DFT results

r2SCAN run on Ag₆InGa₂ in P-1, no. 2 finished: atomic volume = 17.9 Å³ per atom
r2SCAN run on antiperovskite Co₃ZnN finished: magnetic moment = 0.71 μB per atom
r2SCAN run on ordered YCuGe₀.₅Si₀.₅ in P-6m2, no. 187 finished: ωp = 2.65 eV, root-mean-square Fermi velocity = 3.63 ×10⁵ m/s, ρ0 × λ = 32.7 ×10⁻¹⁶ Ω m², minimum plasma frequency = 1.60 eV, maximum plasma energy ħω_p = 3.04 eV, resistivity–mean free path product along the best axis = 25.5 ×10⁻¹⁶ Ω m²
r2SCAN run on ZrFe₄Ag in F-43m, no. 216 finished: reflectivity (450 nm) = 50 %, reflectivity (550 nm) = 58 %, reflectivity (633 nm) = 60 %, reflectivity (650 nm) = 60 %
r2SCAN+rVV10 run on LiY4BiS8 in R3m finished: dNN(Li–S) = 2.52 angstrom, dNN(Y–S) = 2.60 angstrom, dNN(Bi–S) = 2.71 angstrom
r2SCAN run on Na₂(SH)Br in P2₁/m, no. 11 finished: average atomic basin volume of sodium from Bader analysis = 9.7 Å³, average atomic basin volume of hydrogen from Bader analysis = 6.3 Å³, average atomic basin volume of sulfur from Bader analysis = 36.1 Å³, average atomic basin volume of bromine from Bader analysis = 42.1 Å³
r2SCAN run on Cu₆Zn₈Ge in R-3, no. 148 finished: Re(ε) at 633 nm = -15, Im(ε) at 633 nm = 19
r2SCAN run on La2YAg6 in P6/mmm finished: density of states at the Fermi level = 0.76 per eV per atom
r2SCAN+rVV10 run on Ba3Sn2P4 in P21/c finished: incompressibility = 43 GPa
r2SCAN run on ordered MgGa₀.₈Al₀.₂ in P4/mmm, no. 123 finished: formation energy per atom = -0.10 eV/atom
r2SCAN run on Sc₆SnSb₂Se₃ in C2/m, no. 12 finished: N_3d(EF) of Sc in states/(eV·Sc atom) = 0.60, N_5s(EF) of Sn in states/(eV·Sn atom) = 0.003, N_5p(EF) of Sn in states/(eV·Sn atom) = 0.15, N_5s(EF) of Sb in states/(eV·Sb atom) = 0.003, N_5p(EF) of Sb in states/(eV·Sb atom) = 0.090, N_4p(EF) of Se in states/(eV·Se atom) = 0.051
r2SCAN run on CoNi12Al3 in P4/mmm finished: ωp = 3.89 eV, root-mean-square Fermi velocity = 3.36 ×10⁵ m/s, ρ0 × λ = 13.1 ×10⁻¹⁶ Ω m², minimum plasma frequency = 3.10 eV, maximum plasma energy ħω_p = 4.23 eV, resistivity–mean free path product along the best axis = 11.2 ×10⁻¹⁶ Ω m²
r2SCAN shifted to the HSE06 gap run on Gd5As2O10F in P1 finished: direct absorption onset at α = 1 μm⁻¹ = 5.06 eV, computed absorption onset energy minus bandgap = 0.06 eV, direct absorption onset at α = 10 μm⁻¹ = 5.16 eV, 589 nm absorption coefficient due to k-conserving transitions = 0.00 per μm, ideal solar conversion efficiency of a 0.5 micron thick PV cell without phonon-assisted absorption = 0.0 %
r2SCAN shifted to the HSE06 gap run on Ba₅(BO₃)₃Br in C222₁, no. 20 finished: refractive index in the long-wavelength limit = 1.76, ε∞ = 3.08, optical constant n at 589 nm = 1.78, long-wavelength Δn = 0.007, optical anisotropy Δn (589 nm) = 0.007, Abbe number = 51
r2SCAN run on Y3Zn3Ge2 in Cmcm finished: N_4d(EF) of Y in states/(eV·Y atom) = 0.89, N_3d(EF) of Zn in states/(eV·Zn atom) = 0.013, N_4s(EF) of Ge in states/(eV·Ge atom) = 0.006, N_4p(EF) of Ge in states/(eV·Ge atom) = 0.11
r2SCAN+rVV10 shifted to the HSE06 gap run on LiBaTmTe₃ in Cmcm, no. 63 finished: RI at 589 nm (along a) = 3.11, index of refraction along b at a wavelength of 589 nm = 2.87, c-axis refractive index at 589 nm = 2.91
r2SCAN run on NbNiSi2 in P4/nmm finished: largest sphere-integrated spin magnetisation = 0.43 μB
GW (G0W0 from r2SCAN) run on Bi2Zr2O7 in Fd-3m finished: computed minimum direct band gap = 4.22 eV, renormalisation factor Z at the valence-band maximum = 0.76, CBM quasiparticle weight Z = 0.82, computed E_gap with SO coupling = 3.65 eV, computed minimum direct band gap with spin-orbit coupling = 3.69 eV [experimental value: Bi2Zr2O7 (defect fluorite, Fm-3m): band gap = 2.27 eV (powder, UV-Vis-NIR diffuse reflectance)]
r2SCAN run on YScCS in R3m finished: K/μ = 1.43, longitudinal acoustic velocity = 7.32 km s⁻¹, speed of sound (transverse waves) = 4.41 km s⁻¹, average elastic wave velocity vm = 4.88 km s⁻¹, Debye temperature TD = 563 K, theoretical minimum κL = 1.4 W/(m K)
r2SCAN+rVV10 run on CsAgHfS₃ in P2₁/m, no. 11 finished: dNN(Ag–S) = 2.49 angstrom, dNN(Hf–S) = 2.50 angstrom, dNN(Cs–S) = 3.44 angstrom
r2SCAN+rVV10 run on CsLaZn2Cl8 in R-3 finished: E_hull = 56 meV per atom, cohesive energy (E_coh) = 3.61 eV/atom, volumetric mass density = 3.38 g/cm3
r2SCAN+rVV10 run on VSbSe₄ in C2/m, no. 12 finished: hole effective mass at 3° from the normal to the bc plane = 0.19 m_0, hole effective mass along b = 1.6 m_0, valence-band hole effective mass at an angle of 3° to c = 2.9 m_0
r2SCAN run on InCrO₄Cl in C2/m, no. 12 finished: principal component of the electric field gradient at the indium site = -1.50 ×10²¹ V/m², indium electric field gradient (EFG) asymmetry parameter = 0.83, In NQCC (absolute value) = 28.0 MHz, highest In NQR frequency = 4.40 MHz, principal component of the electric field gradient at the chromium site = 0.56 ×10²¹ V/m², chromium electric field gradient (EFG) asymmetry parameter = 0.81
r2SCAN run on 6H-Ba₃ErRu₂O₉ finished: electron effective mass for density of states calculations = 15 m_0, conduction-band effective DOS at room temperature = 1.4e+21 cm^-3, separation between the lowest conduction band and the next one of the same spin = 0.00 eV, hole effective mass mp* = 4.4 m_0, hole density-of-states effective mass = 5.9 m_0, Nv at room temperature = 3.6e+20 cm^-3
r2SCAN run on Pd4CuAg4 in I4/mmm finished: shear modulus of elasticity = 45.1 GPa, elastic modulus (E) = 122 GPa, Poisson ratio (ν) = 0.36, volumetric mass density = 10.9 g/cm3, bulk modulus B = 142 GPa, universal anisotropy index A^U = 1.3
r2SCAN run on YAg₈In₃ in P3m1, no. 156 finished: ε2 at 0.5 eV excluding the intraband (Drude) term = 132, ε2 at 0.75 eV excluding the intraband (Drude) term = 110, ε2 at 1 eV excluding the intraband (Drude) term = 89, ε2 at 1.25 eV excluding the intraband (Drude) term = 54, ε2 at 1.5 eV excluding the intraband (Drude) term = 35, ε2 at 2 eV excluding the intraband (Drude) term = 17
r2SCAN run on CaScZn2 in P4/mmm finished: incompressibility = 55 GPa
r2SCAN run on CrAu5 in Amm2 finished: dNN(Cr–Au) = 2.81 angstrom, shortest Au–Au distance = 2.83 angstrom
r2SCAN run on NbMn3Rh4 in P4/mmm finished: ε2 at 0.5 eV excluding the intraband (Drude) term = 38, ε2 at 0.75 eV excluding the intraband (Drude) term = 33, ε2 at 1 eV excluding the intraband (Drude) term = 39, ε2 at 1.25 eV excluding the intraband (Drude) term = 44, ε2 at 1.5 eV excluding the intraband (Drude) term = 45, ε2 at 2 eV excluding the intraband (Drude) term = 26
r2SCAN run on LaRh₂Cu₂B in Cmm2, no. 35 finished: average atomic basin volume of lanthanum from Bader analysis = 20.1 Å³, average atomic basin volume of rhodium from Bader analysis = 17.1 Å³, average atomic basin volume of copper from Bader analysis = 13.9 Å³, average atomic basin volume of boron from Bader analysis = 7.6 Å³
r2SCAN run on NaLi3Ge2 in Pnma finished: ε2 at 0.5 eV excluding the intraband (Drude) term = 4.2, ε2 at 0.75 eV excluding the intraband (Drude) term = 1.2, ε2 at 1 eV excluding the intraband (Drude) term = 8.3, ε2 at 1.25 eV excluding the intraband (Drude) term = 17, ε2 at 1.5 eV excluding the intraband (Drude) term = 8.7, ε2 at 2 eV excluding the intraband (Drude) term = 5.1
r2SCAN+rVV10 run on BaAuGeTe₃ in P2₁/m, no. 11 finished: ωp = 1.61 eV, root-mean-square Fermi velocity = 2.32 ×10⁵ m/s, ρ0 × λ = 48.6 ×10⁻¹⁶ Ω m², minimum plasma frequency = 1.10 eV, maximum plasma energy ħω_p = 2.02 eV, resistivity–mean free path product along the best axis = 33.0 ×10⁻¹⁶ Ω m²